According to hybrid DFT (HSE06), Li₂MgSnS₄ (space group I4̄, No. 82) has a theoretical minimum direct band gap of 3.62 eV.
At the Ziman's formula (on r²SCAN's electron-phonon coupling, with PBEsol's spin-orbit correction) level, Sc₄TaRu₅ (space group P4/mmm, No. 123) shows a d ln ρe-ph/dT at T = 300 K (r2SCAN, SOC-corrected where applicable) of 0.370 % per K.
At the DFT (r2SCAN) level, ZrTa₅C₆ (space group C2/m, No. 12) shows a net magnetic moment μ of 0.00 μB/atom.
At the DFT (r2SCAN) level, Ca₃LaNi₂ (space group C2/m, No. 12) shows a theoretical band gap of 0.00 eV.
According to r²SCAN+rVV10, ordered AlSb₀.₇₅As₀.₂₅ (space group P4̄3m, No. 215) has a density of 4.14 g/cm3, an energy relative to competing phases of 25 meV per atom and a cohesive energy of the solid of 3.61 eV/atom.
According to DFT-PBEsol, Sc₄Ag₃Ga (space group P4/mmm, No. 123) has an enthalpy of formation of -0.40 eV/atom.
At the r²SCAN+rVV10 level, Pd₃Pb₂Sb (101̄1) (space group P6₃/mmc, No. 194) shows a surface formation energy of 1.07 J m⁻².
According to DFT (r2SCAN), ordered BeTe₀.₅S₀.₅ (space group I4̄2d, No. 122) has an enthalpy of formation of -0.77 eV/atom.
According to hybrid DFT (HSE06), chalcopyrite-type LiPN₂ has an enthalpy of formation of -0.89 eV/atom.
At the DFT (r2SCAN) level, SrLaMgRuO₆ (010) (space group Pc, No. 7) shows an ionization potential of 5.02 eV.
According to DFT (r2SCAN), AlSe (space group R3m) has a bulk modulus K of 22 GPa.
At the DFT (r2SCAN) level, YNi₄Cu₈ (101) (space group I4/mmm, No. 139) (spin polarisation off) shows a surface formation energy of 1.80 J m⁻².
In the lab, Zn0.8Co0.2O (alloy, wurtzite, P63mc) shows a band gap of 3.17 eV (nanostructure, UV-Vis absorption). At the r²SCAN+U level, Zn₄CoO₅ (space group P3m1, No. 156) shows a theoretical band gap of 0.97 eV.
According to DFT (r2SCAN), D019 Mg₃Sn has an enthalpy of formation of -0.11 eV/atom.
At the DFT (r2SCAN) level, the (0001) surface of YSbSe3 (space group R3m) (remark: may be polar) shows a surface formation energy of 0.10 J m⁻².
At the DFT (r2SCAN) level, In₂Ti₂O₇ (space group C2/m, No. 12) shows a BTE-calculated LTC along the a axis at 300 K using r2SCAN of 6.52 W/m-K, a BTE-calculated b-direction phonon thermal conductivity κph at 300 K in r2SCAN of 5.87 W/m-K, a c-axis lattice thermal conductivity at 300 K from the Boltzmann transport equation with r2SCAN of 6.13 W/m-K, a cutoff MFP giving half of the total lattice thermal conductivity at 300 K by the BTE with the r2SCAN meta-GGA of 47.1 nm, a mean κ_lat at 300 K with no phonon–isotope scattering (r2SCAN phonon BTE) of 6.17 W/m-K and a proportion of heat-carrying phonon scattering due to four-phonon interactions in an r2SCAN BTE calculation at 300 K of 11.2 %.
At the r²SCAN+rVV10 level, the (102) surface of AlSb2Te (space group P4/mmm) shows a work function of 4.22 eV.
At the DFT (r2SCAN) level, ZrSnO₄ (space group P2/c, No. 13) shows a net magnetic moment μ of 0.00 μB/atom.
According to DFT (r2SCAN), GdTaB₄ (0001) (space group P6/mmm, No. 191) has a work function of 3.37 eV.
According to DFT (r2SCAN), ordered ZnTe₀.₅S₀.₅ (space group Cm, No. 8) has a maximum directional lattice thermal conductivity at 300 K from the Boltzmann transport equation with r2SCAN of 12.24 W/m-K and a lattice thermal conductivity enhancement on isotopic purification at 300 K (r2SCAN) of 4.8 %.
At the DFT (r2SCAN) level, Yb₉Sn₃O₂ (space group P3̄m1, No. 164) shows a bulk modulus K of 56 GPa.
At the DFT (r2SCAN) level, MoSeS (space group P3̄m1, No. 164) shows a r2SCAN electron-phonon coupling constant λ at a doping of 0.05 electrons per atom of 0.50, a r2SCAN logarithmically averaged phonon energy ħω_log with 0.05 added electrons per atom of 20.2 meV, a superconducting Tc from an anisotropic r2SCAN calculation with 0.05 extra electrons/atom of 2.6 K and a SC transition temperature (r2SCAN, electron-doped, 0.05 e⁻/atom) of 2.6 K.
According to Meep, on r²SCAN, Zr₅In₃ (space group P6₃/mcm, No. 193) has a dense-line contrast of the mask of 96.5 % and a two-pitch best-focus delta of the mask of 5.5 nm.
Measurements on Sr3AlAs3 (Cmce) find a volume of 28.48 Å³/atom (200 K, diffraction). According to DFT (r2SCAN), Sr₃AlAs₃ (space group Cmce, No. 64) has an atomic volume of 28.8 Å³/atom.
At the r²SCAN+rVV10 level, Cu2InAlTe4 (space group I-4) shows a bulk modulus K of 55 GPa.
At the r²SCAN+rVV10 level, SrAg₂GeSe₄ (space group I222, No. 23) shows a G of 16 GPa and a modulus of elasticity in tension of 43 GPa.
According to DFT (r2SCAN), Hf₂ZnN (010) (space group Cmcm, No. 63) has a work function of 4.65 eV.
At the r²SCAN+rVV10 level, TlSbF₆ (213̄1) (space group R3̄, No. 148) shows a surface formation energy of 0.27 J m⁻².
At the DFT (r2SCAN) level, Cd₃Zr₂O₇ (space group Cmc2₁, No. 36) shows a BTE-calculated LTC along the a axis at 300 K using r2SCAN of 1.85 W/m-K, a BTE-calculated b-direction phonon thermal conductivity κph at 300 K in r2SCAN of 2.23 W/m-K, a c-axis lattice thermal conductivity at 300 K from the Boltzmann transport equation with r2SCAN of 2.28 W/m-K, a cutoff MFP giving half of the total lattice thermal conductivity at 300 K by the BTE with the r2SCAN meta-GGA of 10.1 nm, a mean κ_lat at 300 K with no phonon–isotope scattering (r2SCAN phonon BTE) of 2.13 W/m-K and a proportion of heat-carrying phonon scattering due to four-phonon interactions in an r2SCAN BTE calculation at 300 K of 26.0 %.
At the DFT (r2SCAN) level, Cu2Ga2TeS3 (space group C2) shows a high-frequency dielectric constant ε∞ (r2SCAN) of 8.52.
According to DFT (r2SCAN), Ta7Cr (space group R-3m) has a bulk modulus K of 185 GPa.
According to r²SCAN+rVV10, Bi₄As₃Se (space group Pm, No. 6) has a density of 8.55 g/cm3, an energy relative to competing phases of 58 meV per atom, a cohesive energy of the solid of 2.83 eV/atom and a DOS at the Fermi level of 0.36 per eV per atom.